Simulation summary

alpha-tin(II) sulfide in Pnma by r2SCAN → volume per atom 25.6 Å³/atom [measured: volume = 24.19 Å³/atom (diffraction)]
VAu in P2$_{1}$/m by PBEsol+DMFT → calculated band gap E$_{g}$ 0.00 eV
ordered LaMg$_{2.5}$Zn$_{1.5}$ in C2 by MACE-MPA-0 (machine-learned potential) → volume per atom 24.7 Å³/atom
Ga$_{2}$AlB$_{2}$P$_{5}$ in R3m, R3m ordering, 29% unlike pairs by PBEsol → volume per atom 16.6 Å³/atom
HfSnS$_{4}$ in P$\bar{4}$m2 by PET-OMat-S (machine-learned potential) → softest optical mode frequency at q = 0 (negative if unstable) 35.55 cm-1
dichromium triselenide (Cr$_{2}$Se$_{3}$) in P$\bar{3}$1c, biaxial ε$_{∥}$ = +3%, (0001) plane by r2SCAN → volume per atom 21.2 Å³/atom [measured: unstrained Cr2Se3 (R-3): volume = 19.49 Å³/atom (diffraction)]
C10H18 in P21/c, at 1 GPa by SCC-DFTB+LJ (tight binding) → electron effective mass 1.86 m_e
HfPdAu$_{6}$ in C2/m, C2/m ordering, 83% unlike pairs by r2SCAN → D(E) averaged from about 0.4 eV below to about 0.4 eV above E$_{F}$ 0.419 states/eV per atom, energy difference ΔE with respect to the C2/m arrangement having 50% dissimilar-atom pairs 25.92 meV per atom
PdPtNi2Ge2 in P4mm by SevenNet-0 (machine-learned potential) (remark: without LO-TO splitting) → highest optical phonon frequency at Γ 268 cm-1
Co3Ni2 in P4/mmm by r2SCAN → length of lattice vector a 2.447 Å, c 17.84 Å, crystallographic density D$_{x}$ 9.146 g cm⁻³, mean nearest-neighbour distance 2.447 Å
Ruddlesden-Popper Sr$_{2}$HfO$_{4}$ by RPA@r2SCAN → formation energy from the elements -3.46 eV/atom
Nb$_{2}$TaVGe$_{2}$ in Immm, using the Zr$_{2}$TaVGe$_{2}$ cell parameters by r2SCAN → Debye temperature from elastic constants 317.4 K